Calculated properties

formula, symmetry, case, functional, remark, result, measured
TiSiC2, "P3m1, No. 156", -, r²SCAN, doubtful, conduction-band effective mass 0.27 mₑ, -
BaMgB2O5, "C2, No. 5", (100)-plane biaxial strain: -1%, HSE, -, softest optical mode frequency at q = 0 (negative if unstable) 108.9 1/cm, -
ScZn2SbS6, R3, -, r2SCAN+rVV10, -, reciprocal of the direction-averaged inverse hole effective mass 0.825 mₑ, -
Cd3HgSe4, P-43m, -, HSE, -, theoretical electronic band gap 1.08 eV, -
Nb4V2Mo3, "P-3m1, No. 164", -, r²SCAN, -, mean atomic volume 16.1 Å^3/atom, -
Ir2B3, "P6_3/mmc, No. 194", -, PET-OMat-S (machine-learned potential), -, "elastic constant C44 110.0 GPa; Poisson's ratio (Hill) 0.376; aggregate compressional wave velocity VP 5.230 km/s; speed of sound (shear waves, polycrystal) 2.334 km/s; Debye characteristic temperature from elastic data 362.4 K", -
BaNiSnSb, "Cmcm, No. 63", -, DFT-LDA, -, theoretical electronic band gap 0.00 eV, -
Mg2ZnO3, "P-6m2, No. 187", -, HSE, -, theoretical electronic band gap 3.51 eV, -
HfTi2Si6, C222, -, HSEsol, -, theoretical electronic band gap 0.00 eV, -
AlBP2, "R3m, No. 160", under 8 GPa, GGA-PBEsol, -, mean atomic volume 14.8 Å^3/atom, -
N, "C2/c, No. 15", under 4 GPa, PBEsol+D3(BJ), without LO-TO splitting, ω_max(Γ) 2443 1/cm, N2 (Pa-3) at ambient pressure: highest zone-centre phonon 2328 cm⁻¹ (Raman)
In2GaP3, I-4m2, -1.5% biaxial strain in the (001) plane, GGA-PBEsol, -, "softest optical mode frequency at q = 0 (negative if unstable) 59.69 1/cm; average κL at 300 K 37.92 W m-1 K-1; phonon thermal conductivity κph in the plane normal to c at 300 K 41.17 W m-1 K-1; κl,avg (300 K, no isotope scattering) 38.83 W m-1 K-1", -
Sr2Cu2GeSi, P4mm, -, r²SCAN, -, "density of states N(E) averaged over approximately EF ± 0.2 eV 0.455 states/eV per atom; direction-averaged Drude plasma frequency 4.032 eV; in-plane Drude plasma frequency 4.831 eV; ħω_p,c 1.446 eV; (ρλ)_avg over directions 17.03 10⁻¹⁶ Ω m²; resistivity–mean free path product in the basal plane 11.93 10⁻¹⁶ Ω m²", -
MgCdZn2O4, "P-42m, No. 111", -, HLE17, -, conduction-band effective mass 0.30 mₑ, -
HfSnGe2O8, "C2/m, No. 12", -, GGA-PBEsol, -, low-frequency dielectric constant 17.2, -
GaAl3As3Sb, "P3m1, No. 156", -, GGA-PBEsol, -, "elastic constant C44 27.91 GPa; Poisson's ratio (Hill) 0.271; Vickers hardness HV from an empirical formula 5.315 GPa; aggregate compressional wave velocity VP 5.136 km/s; speed of sound (shear waves, polycrystal) 2.879 km/s; Debye characteristic temperature from elastic data 329.3 K", -